Computed values

crystal & symmetry & observed & functional & remark & result \\
\hline
YCo$_4$Ni & P6/mmm, No. 191 & - & r²SCAN & - & total magnetic moment per atom 1.13 Bohr magnetons per atom \\
Na$_2$AgI$_4$ & P-1, No. 2 & - & r²SCAN & - & E$_{form}$ -0.88 eV/atom \\
FeSO$_3$ & Pnma, No. 62 & - & r²SCAN+U & - & total magnetic moment per atom 0.00 Bohr magnetons per atom \\
Y$_2$Hf$_2$O$_7$ & Amm2, No. 38 & - & r²SCAN & - & r2SCAN high-frequency relative permittivity 4.34 \\
As$_2$O$_3$ & C2, No. 5 & As2O3 (cubic, Fd-3m): density = 3.86 g/cm³; As2O3 (arsenolite, Fd-3m): cohesive energy = 4.1007 eV per atom (0 K) & r²SCAN+rVV10 & - & mass per unit volume 3.98 g cm⁻³; E$_{hull}$ (compound itself excluded from the hull) 15 meV/atom; atomization energy per atom 4.22 eV/atom \\
trigonal Ge$_2$Sb$_2$Te$_5$ & - & - & HSE06 with spin-orbit coupling & - & minimum direct gap minus fundamental gap from HSE06 with spin-orbit coupling 0.00 eV; spin–orbit lowering of the HSE06 gap E$_g$ 0.29 eV \\
TiNI & P3m1, No. 156 & - & r²SCAN+rVV10 & - & exfoliation energy 20.8 meV/Å² \\
chromite (FeCr$_2$O$_4$) & - & formation enthalpy = -1444.7 kJ/mol (chromite, 298 K) & GGA-PBE & - & E$_{form}$ -1.69 eV/atom \\
Cs$_2$SnI$_3$Br$_3$ & R3m, No. 160 & - & r²SCAN+rVV10 & - & total magnetic moment per atom 0.00 Bohr magnetons per atom \\
Lu$_2$O$_2$(SO$_3$) & P-1, No. 2 & - & r²SCAN & - & average volume per atom 12.2 Å³/atom \\
cinnabar-type HgSe & - & HgSe (F-43m): volume = 27.98 Å³/atom (diffraction) & r²SCAN+D4 & - & average volume per atom 26.7 Å³/atom \\
LiMn$_4$Ga$_8$ & I4/mmm, No. 139 & - & r²SCAN & the magnetic order is undecided & total magnetic moment per atom 0.80 Bohr magnetons per atom \\